DFT (PBEsol) gives Pt3 Zn5 [Cmmm, #65] a Debye temperature from elastic constants of 296.8 K.
DFT (LDA) predicts that post-perovskite magnesium metasilicate (under +2.25% shear between [010] and [100]) has an E_strained − E_unstrained of 1.134 meV/atom and a shearing stress (τ) of 2.014 GPa.
vdW-DF gives HfWS2Te2 [P3m1] an average volume per atom of 26 Å³ per atom.
DFT (PBEsol) predicts that HfZrTiSe6 [P3m1] (on the lattice of HfZrTiS6) has an average DOS within approximately ±0.2 eV of the Fermi level of 0.230 states/eV per atom.
DFT (r2SCAN) gives Cl6 Cs1 In1 K2 [R3, #146] (under biaxial strain of +2% in the (0001) plane) an out-of-plane strain normal to (0001) of -2.694 %.
rev-vdW-DF2 predicts that Hf1 In1 Ti1 Zn1 [P4mm, #99] has a computed band gap E_g of 0.0 eV.
GFN1-xTB (tight binding) gives ordered In0.2Ga0.4Al0.4As [I-4m2, #119] a stiffness matrix element C44 of 28.56 GPa, a Voigt-Reuss-Hill Poisson ratio ν_VRH of 0.331, a H_V (empirical estimate) of 3.514 GPa, a v_L (polycrystal) of 4.362 km/s, a transverse acoustic velocity v_T in polycrystalline form of 2.191 km/s and a Debye temperature from elastic constants of 255.8 K.
rev-vdW-DF2 gives magnesium germanium arsenide [Pna2_1, #33] an effective mass of electrons of 0.08 m_e.
rSCAN predicts that HfRu2In [P4/mmm] has an average volume per atom of 16 Å³ per atom.
DFT (r2SCAN) predicts that Bi1 Ga1 Te2 [C2/m, #12] has a computed band gap E_g of 0.3 eV.
hybrid DFT (HSE06) gives In1 La2 [I4/mmm, #139] (remark: doubtful: it includes the strain energy of another functional's geometry) an enthalpy of formation of -0.4 eV atom⁻¹.
DFT (r2SCAN) predicts that CdCoNiPb [F-43m] (remark: without LO-TO splitting) has an ω_max(Γ) of 161 cm⁻¹.
TASK gives Al1 In5 P6 [P3m1, #156] a directionally averaged hole effective mass (harmonic mean) of 0.312 m_e.
DFT (PBEsol) gives Al2 N4 Sc1 Y1 [P2/m, #10] a transverse acoustic velocity v_T in polycrystalline form of 5.170 km/s and a Debye temperature from elastic constants of 779.4 K.
PET-OMat-S (machine-learned potential) gives Hf1 Mn1 Ru1 Ti1 [P4mm, #99] a bulk modulus K of 177 GPa.
PET-OMat-S (machine-learned potential) gives S3 Se1 Te3 Zn7 [R3m, #160] a bulk modulus K of 52 GPa.
DFT (PBEsol) predicts that Ag1 Au3 Zr2 [P4mm, #99] has an average volume per atom of 18 Å³ per atom.
r²SCAN+D3(BJ)-ATM+SOC gives Cd5Hg3S8 [P3m1] an enthalpy of formation of -0.6 eV atom⁻¹.
DFT (r2SCAN) predicts that C1 Si2 Sn1 [Fmm2, #42] (under biaxial strain of -1.5% in the (010) plane) has a computed band gap E_g of 0.0 eV.
DFT (LDA) predicts that LiSc2NbO6 [R3] (+1.5% biaxial strain in the (0001) plane) has a computed band gap E_g of 3.7 eV.
DFT (r2SCAN) gives cadmium silicon phosphide [I-42d, #122] ((001) biaxial strain, ε_∥ = -1.5%, ε_⊥ = 0) a computed band gap E_g of 1.6 eV. Experimentally, unstrained CdSiP2 (I-42d) has a band gap of 2.2 eV.
vdW-DF-C09 gives HfTiSe2Te2 [Pm] (+1% biaxial strain in the (100) plane) an average volume per atom of 25 Å³ per atom.
PET-OMAD-S (machine-learned potential) predicts that BaSrAg2Zn2 [P-3m1] has an enthalpy of formation of -0.2 eV atom⁻¹.
revTPSS predicts that Ir1 Mo1 O6 Ru1 [P3m1, #156] (under biaxial strain of +0.5% in the (0001) plane) has a magnetic moment of 0.2 μB per atom.